Simulation summary

Calculations on F4 Fe1 Li1 (space group #109) with r²SCAN+rVV10 yield an atomic volume of 10.5 Å³/atom.
Measurements on Na2ZnSiO4 (Pc) find a volume of 12.51 Å³/atom (diffraction). Calculations on Na2ZnSiO4 (space group I-42m) with DFT (r2SCAN) yield an atomic volume of 12.2 Å³/atom.
As measured, LiAlO2 (P41212) has a volume of 10.52 Å³/atom (diffraction). Calculations on α-LiAlO₂ (space group #166) with r²SCAN+D4 yield an atomic volume of 7.9 Å³/atom.
Calculations on Fe6 Ge4 Li1 Sn2 (space group #191) with DFT (r2SCAN) yield an atomic volume of 14.8 Å³/atom.
Calculations on As2 Nd2 Pd1 (space group #194) with DFT (r2SCAN) yield an atomic volume of 24.0 Å³/atom.
With DFT (r2SCAN), we obtain for Al1 Fe6 Si1 (space group #123) an atomic volume of 11.7 Å³/atom.
With DFT (r2SCAN), we obtain for Fe2 Na1 Pd6 (space group #12) an atomic volume of 14.9 Å³/atom.
In the lab, As1 Mn2 (P4/nmm) shows a volume of 14.86 Å³/atom (diffraction). Calculations on As1 Mn2 (space group #129) with DFT (r2SCAN) yield an atomic volume of 15.7 Å³/atom.
Calculations on Au1 I1 O2 Rb6 (space group #225) with DFT (r2SCAN) yield an atomic volume of 34.1 Å³/atom.
With DFT-PBEsol, we obtain for Li4Ag2In (space group Fmm2) an atomic volume of 17.7 Å³/atom.
Calculations on Br6 Ga2 I1 Li1 (space group #5) with r²SCAN+rVV10 yield an atomic volume of 35.9 Å³/atom.
With r²SCAN+U, we obtain for Cl3 Cu1 Ni1 (space group #36) an atomic volume of 19.4 Å³/atom.
Measurements on Ag2 O3 (Fdd2) find a volume of 12.36 Å³/atom (diffraction). With DFT-PBE, we obtain for Ag2 O3 (space group #43) (spin polarization neglected) an atomic volume of 13.2 Å³/atom.
In experiments on O1 V1 (Fm-3m), the volume is 8.74 Å³/atom (diffraction). With r²SCAN+U, we obtain for O1 V1 (space group #164) an atomic volume of 10.1 Å³/atom.
Calculations on AlV(OH)6 (space group P1) with DFT-PBEsol yield an atomic volume of 6.8 Å³/atom.
With DFT-PBE, we obtain for Cs3 O4 V1 (space group #59) an atomic volume of 24.4 Å³/atom.
With DFT (r2SCAN), we obtain for MgBe4CN2 (space group R-3m) an atomic volume of 7.3 Å³/atom.
With r²SCANh, we obtain for K1 Li2 Nb1 O4 (space group #185) an atomic volume of 14.4 Å³/atom.
Calculations on Be1 C1 S2 Sc2 (space group #160) with r²SCAN+rVV10 yield an atomic volume of 15.2 Å³/atom.
Calculations on Cd1 Se4 Sn1 Tl2 (space group #125) with r²SCAN+rVV10 yield an atomic volume of 27.8 Å³/atom.
Experimentally, B2 Co3 Y1 (P6/mmm) has a volume of 11.18 Å³/atom (diffraction). With DFT (r2SCAN), we obtain for B2 Co3 Y1 (space group #191) (spin polarization neglected) an atomic volume of 10.7 Å³/atom.
Calculations on Co1 Mn3 Ni2 Sb3 (space group #156) with DFT (r2SCAN) yield an atomic volume of 16.9 Å³/atom.
With DFT (r2SCAN), we obtain for Ni3 O9 Sr4 (space group #44) an atomic volume of 12.6 Å³/atom.
As measured, I1 In1 (Cmcm) has a volume of 37.20 Å³/atom (diffraction). With HSEsol, we obtain for I1 In1 (space group #221) an atomic volume of 35.1 Å³/atom.